Simulation summary

Task: estimate the DFT (r2SCAN) result for B2 RuSi.
Answer: atomic volume 12 Å3/atom

Q: What does SCAN give for Rh?
A: The atomic volume is 13 Å3/atom.
Experiment gives it a volume of 13.75 Å³/atom (diffraction).

Task: estimate the PET-OMat-S (machine-learned potential) result for Al2InNAs2 (I-4m2) ((001)-plane biaxial strain: -1%).
Answer: atomic volume 20 Å3/atom

Task: estimate the DFT (LDA) result for Ti2VB6 (R-3m).
Answer: atomic volume 8 Å3/atom